Calculated properties

At the r2SCAN level, Ti₂S₃ (space group P2₁/m) shows an average net Bader charge per Ti atom of 1.68 e and an average net Bader charge per S atom of -1.12 e.
At the r2SCAN level, ZrNb₄Ir₅ (space group P4/mmm) shows a density of states at the Fermi level of 0.81 per eV per atom.
At the r2SCAN level, Pa₅Zr (space group C2/m) shows a L* value of 88, a colour parameter a* of 0.00, a CIELAB b* of 4 and a chroma in the CIE L*a*b* colour space of 4.
At the r²SCAN+rVV10 level, C₈H₁₃N₂O₅P (space group Pc) shows a formation energy per atom of -0.5 eV per atom.
At the r2SCAN level, LiMgPO4 (space group Pnma) shows an average volume per atom of 10 A^3/atom. In experiments on it, the volume is 10.05 Å³/atom (diffraction).
At the r2SCAN level, Mn₃C₂ (space group Pnma) shows a shear modulus G of 136 GPa, a tensile modulus of 325 GPa, a Poisson's ratio ν of 0.20, a ρ of 6.85 g/cm³, a bulk modulus B of 177 GPa and a universal anisotropy index A^U of 0.19.
According to r2SCAN, TiIn2 (space group Cmmm) has an imaginary part of the interband dielectric function at 0.5 eV of 49, an imaginary part of the interband dielectric function at 0.75 eV of 37, an imaginary part of the interband dielectric function at 1 eV of 29, an imaginary part of the interband dielectric function at 1.25 eV of 26, an imaginary part of the interband dielectric function at 1.5 eV of 25 and an imaginary part of the interband dielectric function at 2 eV of 22.
At the r²SCAN+U+rVV10 shifted to the HSE06 gap level, CuFeCl₅ (space group P1̄) shows a calculated onset energy in excess of the band gap Eg of 0.05 eV, a direct-transition absorption onset at α = 10 × 10⁴ cm⁻¹ of 2.73 eV, a linear absorption coefficient (direct transitions, 589 nm) of 0.00 per μm and a η_max of an ideal 0.5 μm thick solar cell (direct transitions only) of 11.1 %.
According to r²SCAN+SOC, HfCo₄Al (space group F4̄3m) has a spin part of the magnetisation of 0.80 T.
At the r2SCAN level, Ir-193 Moessbauer spectrometry of NaIr₃B₂ (space group P6/mmm) shows an isomer shift (IS) at the Ir site relative to Ir metal of -0.21 mm/s.
According to r2SCAN, Au₆Ga (space group R3̄) has a density of states at the Fermi level with spin-orbit coupling of 0.30 per eV per atom.
According to r²SCAN+rVV10, Sc₃Bi₂As (space group Fddd) has an average net Bader charge per Sc atom of 1.58 e, an average net Bader charge per Bi atom of -1.48 e and an average net Bader charge per As atom of -1.80 e.